Calculated properties

Q: What does r2SCAN meta-GGA give for ScBrCl2 (P1)?
A: The calculated energy band gap is 3.6 eV.

Q: What does HISS+SOC give for GaAl3N3As (P3m1)?
A: The calculated energy band gap is 0.0 eV.

Task: estimate the r2SCAN meta-GGA result for TlMgAlI2Br4 (C2).
Answer: calculated energy band gap 3.5 eV

Task: estimate the evGW0@r²SCAN result for MgGa2Se4 (Fd-3m) (on the lattice of MgSc2Se4).
Answer: calculated energy band gap 1.4 eV
Measurements on unstrained MgGa2Se4 (defect chalcopyrite-like, tetragonal, I-4) find a band gap of 2.96 eV (powder, 300 K, UV-Vis-NIR diffuse reflectance).

Task: estimate the PBEsol+DMFT result for CsAg2RhCl6 (R-3).
Answer: calculated energy band gap 0.9 eV

Q: What does r2SCAN meta-GGA give for MgInGaTe4 (I-4)?
A: The calculated energy band gap is 1.8 eV.

Q: What does HSE06 hybrid DFT give for CaZn2Al2 (Fmmm)?
A: The calculated energy band gap is 0.0 eV.

Q: What does GAM give for 1T-SnSe2 (+0.75% uniaxial strain along [1-100])?
A: The calculated energy band gap is 0.7 eV.
Measurements on unstrained SnSe2 (trigonal, P-3m1) find a band gap of 0.97 eV (indirect).

Task: estimate the DFT-LDA result for MgTi2Pd3 (P4/mmm) (on the lattice of MgSc2Pd3).
Answer: calculated energy band gap 0.0 eV

Q: What does r²SCAN+SOC give for Ti5Ru (Cmmm) (+1% uniaxial strain along [100])?
A: The calculated energy band gap is 0.0 eV.

Q: What does rVV10 give for P (R-3m)?
A: The calculated energy band gap is 2.1 eV.
In experiments on P (black phosphorus), the band gap is 0.3 eV (multilayer).

Q: What does HSE06 hybrid DFT give for Al4BAs5 (R3m) (on the lattice of Al4BP5)?
A: The calculated energy band gap is 1.5 eV.

Q: What does HSE06 hybrid DFT give for InB4P4Sb (I-4) (on the lattice of GaB4P4Sb)?
A: The calculated energy band gap is 1.7 eV.

Q: What does r2SCAN meta-GGA give for GeSi10C (P3m1) (+0.75% biaxial strain in the (11-20) plane)?
A: The calculated energy band gap is 0.0 eV.

Task: estimate the HSE03 result for Al5PSb4 (R3m).
Answer: calculated energy band gap 0.8 eV

Q: What does GGA-PBEsol give for VNiGa2 (P4/mmm)?
A: The calculated energy band gap is 0.0 eV.

Task: estimate the evGW0@r²SCAN result for Cu2InScO4 (C2/m) (on the lattice of Cu2InAlO4).
Answer: calculated energy band gap 2.9 eV

Task: estimate the HSEsol result for Pt2CuZn (Fm-3m).
Answer: calculated energy band gap 0.0 eV

Q: What does HSE06 hybrid DFT give for Ga3AlN4 (Amm2) (+1.5% uniaxial strain along [001])?
A: The calculated energy band gap is 3.4 eV.
As measured, Ga3AlN4 (alloy, P63mc) has a band gap of 3.95 eV (film, 106 nm, 300 K, spectroscopic ellipsometry).

Q: What does TASK give for InAl2N3 (I-4m2) (-0.5% biaxial strain in the (001) plane)?
A: The calculated energy band gap is 2.8 eV.

Task: estimate the RS-DDH result for Mg2TiO4 (P-3m1) (+4.5% shear strain between [1-100] and [0001]).
Answer: calculated energy band gap 7.2 eV

Q: What does HSE06 hybrid DFT give for GeSiO4 (Cmmm) (+1.6% biaxial strain in the (010) plane, other dimensions held)?
A: The calculated energy band gap is 4.8 eV.

Task: estimate the HSE06 hybrid DFT result for Y2SnMoO8 (I-4).
Answer: calculated energy band gap 4.2 eV

Task: estimate the BEEF-vdW result for Zn4InGaO7 (P63/mmc) (+2.4% biaxial strain in the (0001) plane, other dimensions held).
Answer: calculated energy band gap 0.9 eV
In experiments on Zn4InGaO7 (amorphous), the optical gap is 2.85 eV (298 K, nominal target composition, film Zn content differs, Tauc plot).

Q: What does PBEsol+DMFT give for Mn2CoGe (F-43m) (-3% biaxial strain in the (001) plane)?
A: The calculated energy band gap is 0.0 eV.

Q: What does r2SCAN meta-GGA give for LuCo2Ge2 (I4/mmm) (+3% uniaxial strain along [001])?
A: The calculated energy band gap is 0.0 eV.

Task: estimate the DD-r²SCANH result for NaRhO2 (R3m).
Answer: calculated energy band gap 3.1 eV
In experiments on NaRhO2 (R-3m), the band gap is 1.8 eV (298 K, UV-vis diffuse reflectance).

Q: What does HSE06 hybrid DFT give for CaLaZnCu (P3m1)?
A: The calculated energy band gap is 0.0 eV.

Task: estimate the HSE06 hybrid DFT result for LuAgSn (P63mc) (on the lattice of ScAgSn).
Answer: calculated energy band gap 0.0 eV

Q: What does HSE06 hybrid DFT give for PbLaAgSeTe2 (Cmcm)?
A: The calculated energy band gap is 1.7 eV.

Q: What does HSE06 hybrid DFT give for RbHgF (P4/nmm) (on the lattice of CsHgF) (remark: doubtful: it relaxed to a cell whose proportions differ from the given one's by over 8%)?
A: The calculated energy band gap is 3.1 eV.

Q: What does GW (G0W0 from r²SCAN) give for ScSbNi2O6 (R3) (-1.5% biaxial strain in the (11-20) plane) (remark: not the ground state)?
A: The calculated energy band gap is 4.0 eV.